DFT results

NaGe$_{2}$ [P-3m1, no. 164] | DFT (LDA) | enthalpy of formation 0.0 eV per atom
RbKCl2 [P4/mmm] | DFT (PBE) | mean atomic volume 35 Å³ per atom
LiInSi [F-43m] | DFT (LDA) | mean atomic volume 19 Å³ per atom
HfMoSi [P3m1, no. 156] | DFT (PBE) | N(E) within ~0.2 eV of E$_{F}$ 0.550 states/eV per atom | ⟨v$_{F}$⟩ 3.921 10⁵ m/s
hexagonal lanthanum oxysulfide, P = 2 GPa | DFT (PBEsol) | mean atomic volume 19 Å³ per atom; vs lab value: La2O2S (P-3m1) at ambient pressure: volume = 19.70 Å³/atom (diffraction)
zinc-blende aluminum phosphide [F-43m, no. 216], biaxially strained by -1.5% in the (001) plane | DFT (PBEsol) | density 2.389 g cm⁻³ | nearest-neighbor distance averaged over all atoms 2.357 Å | smallest first-neighbour distance of phosphorus 2.357 Å | longest P bond length in the first coordination shell 2.357 Å | strain component in the direction normal to (001) 1.520 %; vs lab value: unstrained AlP (cubic, F-43m): density = 2.4 g/cm³ (300 K)
Ca$_{2}$PI [R-3m, no. 166], biaxially strained by -0.8% in the (11-20) plane | DFT (PBEsol) | lowest zone-centre optic mode frequency (negative when imaginary) 72.65 1/cm | directionally averaged lattice thermal conductivity κ$_{L}$ at room temperature 2.649 W/(m K) | phonon thermal conductivity perpendicular to the c-axis at room temperature 3.048 W/(m K) | lattice thermal conductivity κ$_{L}$ along c at room temperature 1.851 W/(m K) | lattice thermal conductivity (κ$_{xx}$ + κ$_{yy}$ + κ$_{zz}$)/3 at room temperature with one isotope per element 2.659 W/(m K)
sodium selenide [Fm-3m, no. 225], at the lattice parameters of Na$_{2}$S | PBE+D3(BJ) | calculated E$_{gap}$ 2.5 eV
indium disilicate [C2/m, no. 12] | DFT (PBEsol) | K$_{0}$ 162 GPa
Pb$_{2}$ZnSe$_{2}$Te [I4/mmm, no. 139] | DFT (PBEsol) | N(E) within ~0.2 eV of E$_{F}$ 0.107 states/eV per atom | arithmetic mean of the Voigt and Reuss shear moduli 20.25 GPa | isotropic Young's modulus in the Voigt–Reuss–Hill (VRH) scheme 53.74 GPa | c$_{11}$ 84.11 GPa | c$_{12}$ 45.96 GPa | c$_{13}$ 22.41 GPa
germanium dioxide [I4$_{1}$/amd, no. 141] | HSE06@PBE | calculated min. direct gap 4.779 eV; vs lab value: GeO2 (rutile, P42/mnm): optical gap = 5.35 eV (direct-allowed transition)
AlB2N2P [I-4m2], -2.4% uniaxial strain along [100] | DFT (LDA) | hole effective mass (harmonic mean over directions) 0.336 m_e | strain energy 7.676 meV atom⁻¹ | stress along the uniaxial loading direction (positive for tension) -11.24 GPa
fluorite-type PtAl2 [Fm-3m], +2.4% biaxial strain in the (110) plane | DFT (PBEsol) | N(E) within ~0.2 eV of E$_{F}$ 0.398 states/eV per atom | ⟨v$_{F}$⟩ 9.709 10⁵ m/s | ħω_p (directional average) 7.895 eV | directionally averaged resistivity–mean free path product 8.256 10⁻¹⁶ Ω m² | strain energy 9.186 meV atom⁻¹ | mean in-plane normal stress in the tension-positive convention 3.069 GPa
GaAl$_{2}$SbP$_{2}$ [P3m1, no. 156] | DFT (PBEsol) | mean atomic volume 23 Å³ per atom
beta-silicon carbide, P = 15 GPa | GW (G0W0 from PBE) | calculated E$_{gap}$ 2.2 eV; vs lab value: SiC (3C, F-43m) at ambient pressure: band gap = 2.2 eV (bulk)
zinc-blende gallium phosphide | PET-OMAD-S (machine-learned potential) | K$_{0}$ 78 GPa; vs lab value: bulk modulus = 88.7 GPa